Simulation summary

Ag4Cu (space group C2/m, no. 12) by DFT (r2SCAN) => a-axis length 9.614 angstrom, b lattice parameter 2.908 angstrom, lattice constant c 11.66 angstrom, calculated density 10.19 g/cc, average nearest-neighbor distance ⟨d_NN⟩ 2.712 angstrom, conventional-cell β 98.57 deg
rock-salt HfC (space group Fm-3m), Ru substituting for Hf, 1 in 16 by DFT-PBEsol => mean density of states in a window of roughly ±0.4 eV centred on E_F 0.297 states/eV per atom
V7Fe6(10-11) slab (space group R-3m, no. 166), t_film = 8.0 Å by DFT-PBEsol (remark: doubtful) => surface energy σ 3.3 J m⁻²
stishovite (SiO2) (space group P42/mnm, no. 136) by SevenNet-l3i5 (machine-learned potential) => mean atomic volume 8 Å³/atom; vs experiment: volume = 7.75 Å³/atom (diffraction)
NbSn2S6 (space group P-31m, no. 162) by mBEEF (remark: doubtful: it includes the strain energy of another functional's geometry) => enthalpy of formation -0.6 eV atom⁻¹
Hf3VCN3 (space group Amm2), neutral V-on-Hf antisite (next to 1 C and 5 N), 32-atom cell by hybrid DFT (HSE06) => total spin magnetic moment of the cell 9.514 μ_B, maximum atom-resolved spin moment 2.101 μ_B
SnSi6Ge5 (space group P1, no. 1) by MACE-MPA-0 (machine-learned potential) => mean atomic volume 21 Å³/atom
MgPdCuO4 (space group Imma), neutral Mg-on-Pd antisite, 28-atom cell by HISS (remark: doubtful: the run may have ended in a false, metastable or unconverged electronic or spin state) => theoretical max. energy gap near E_F 1.481 eV, theoretical gap between the highest occupied and lowest unoccupied levels 0.000 eV
CaAl2Se4 (space group Cccm, no. 66), neutral antisite Al on the Se sublattice (Al_Se) (site 2 of 2), 28-atom simulation cell, with respect to the elemental phases by MACE-MPA-0 (machine-learned potential) => formation energy E_f 4.1 eV
Fe3SnC (space group Pm-3m, no. 221), Sb on the Sn site (Sb_Sn), 1/8 substitution by DFT (r2SCAN) => mean density of states in a window of roughly ±0.4 eV centred on E_F 0.776 states/eV per atom
FePd2Ni6 (space group C2/m) by DFT-PBEsol => compression modulus 216 GPa
Fe5Co3(100) slab (space group I4/mmm, no. 139), t_film = 4.0 Å by DFT-PBEsol => mean density of states in a window of roughly ±0.2 eV centred on E_F 0.886 states/eV per atom, maximum atom-resolved spin moment 2.770 μ_B